crystal; symmetry; case; observed; method; remark; result
Hf7TaN4; P3m1; using the TaNb7N4 cell parameters; -; DFT-r2SCAN; -; "mean distance to the nearest neighbour 2.181 Å; mean distance from the Hf site to its 3 nearest neighbours 2.189 Å"
manganese selenide; P-3m1; -; MnSe (P63mc): volume 24.70 Å³/atom (diffraction); rev-vdW-DF2; -; volume 22.6 Å³ per atom
C6N6S3; P2_1/m; -; -; rVV10; -; mean distance from the S site to its 2 nearest neighbours 1.867 Å
Zr3VMoC5; Cm; -; -; r2SCAN+SOC; doubtful: it includes the strain energy of another functional's geometry; formation energy -0.66 eV per atom
Rh2TaB4; Immm; -; -; DFT-HSE06; without LO-TO splitting; highest zone-center phonon frequency 762 cm⁻¹
Au2InBi2; P21/m; +1.6% biaxial strain in the (100) plane; -; DFT-PBEsol; doubtful; longest distance from Au to its first shell of neighbours 3.302 Å
Pt2Nb; Fd-3m; -; -; PET-OMat-S (machine-learned potential); -; "shear modulus (Hill average) 102.4 GPa; Young's modulus (Hill average) 268.0 GPa; elastic constant C11 326.2 GPa; elastic constant C12 187.4 GPa; elastic constant C44 132.9 GPa; Poisson's ratio (Hill average) 0.309"
Ta5TiSi8; Amm2; -; -; DFT-PBEsol; -; formation energy -0.45 eV per atom
NaGeBiTe3; P3m1; under uniaxial strain of +2% in the [0001] direction; -; DFT-PBEsol; -; mean electron effective mass 0.15 electron masses
WCaF6; Fm-3m; -; -; PET-OMat-S (machine-learned potential); -; lowest optical phonon at the zone centre (negative if imaginary) 28.33 cm⁻¹
Ag4SeF2; I4/mmm; -; -; MS-B86bl; -; computed smallest direct gap 1.984 eV
Ba2NaO6Cl; Fm-3m; -; -; DFT-PBEsol; -; computed band gap 0.88 eV
Si5Ge6C; P3m1; +1.5% uniaxial deformation along [0001], cell otherwise fixed; -; DFT-HSE06; -; computed band gap 0.00 eV
Hf4CuAg3Ge8; I-42m; -; -; DFT-PBEsol; -; volume 17.0 Å³ per atom
CuPN2; I-42d; -; -; DFT-r2SCAN; -; "elastic constant C33 360.9 GPa; elastic constant C44 138.4 GPa; Poisson's ratio (Hill average) 0.289; longitudinal speed of sound in a polycrystal 8.338 km/s; transverse speed of sound in a polycrystal 4.544 km/s; elastic Debye temperature 711.5 K"
Nb2SbO7F; Cmmm; -; -; SevenNet-l3i5 (machine-learned potential); without LO-TO splitting; highest zone-center phonon frequency 804 cm⁻¹
Al4Te3O3; Cm; -; -; DFT-PBEsol; -; mean electron effective mass 0.30 electron masses
Cd3Mg2Te5; R3m; +1.6% biaxial strain in the (0001) plane; -; LAK; -; mean electron effective mass 0.14 electron masses
ScCsH2P2O8; P2_1/c; under uniaxial strain of +1.5% in the [100] direction; -; MACE-MPA-0 (machine-learned potential); -; "energy relative to the unstrained cell 0.764 meV/atom; uniaxial stress, positive in tension 1.222 GPa"
PtTa; Pmma; -; -; BEEF-vdW; -; bulk modulus 236 GPa
Ba2N; R-3m; -; band gap 0 eV (metallic, no gap); HSE06+D3(BJ); -; computed band gap 0.00 eV
C6H6GaIO2; P-1; -; -; vdW-DF2; doubtful: it includes the strain energy of another functional's geometry; formation energy -0.40 eV per atom
WK4O5; I4; -; -; PET-OMat-S (machine-learned potential); -; volume 18.8 Å³ per atom
GaAuZr; P-6m2; -; -; OFR2; -; formation energy -0.66 eV per atom
Sr2FeCuO4; C2/m; at 4.5 GPa; -; DFT-r2SCAN; -; net magnetic moment 0.00 μB per atom
BaRbCl3; P4/mbm; -; -; vdW-DF-cx; doubtful; hole mass (harmonic mean over directions) 2.540 m_e
Zn3Li2Ce; P6/mmm; -; -; DFT (LDA); -; "density of states within about 0.2 eV of the Fermi level 2.025 states/eV per atom; spin polarisation near the Fermi level 62.45 %; largest spin moment on one atom 0.685 μB"
InTlF6; R-3; -; -; DFT (LDA); -; volume 13.4 Å³ per atom
AsSb; C2/m; -; AsSb (R-3m): volume 25.35 Å³/atom (diffraction); r2SCAN+D3(BJ); -; volume 26.0 Å³ per atom
AlCuPt2; P2/m; under uniaxial strain of -1% in the [001] direction; -; v2-sregTM; -; "density of states within about 0.2 eV of the Fermi level 0.489 states/eV per atom; mean Fermi velocity 4.999 10⁵ m/s"
Ti2CeB2; I4/mmm; -; -; MACE-MPA-0 (machine-learned potential); -; bulk modulus 143 GPa
Cd2Si; Fm-3m; -; -; TM; -; "density of states within about 0.2 eV of the Fermi level 0.206 states/eV per atom; mean Fermi velocity 8.532 10⁵ m/s"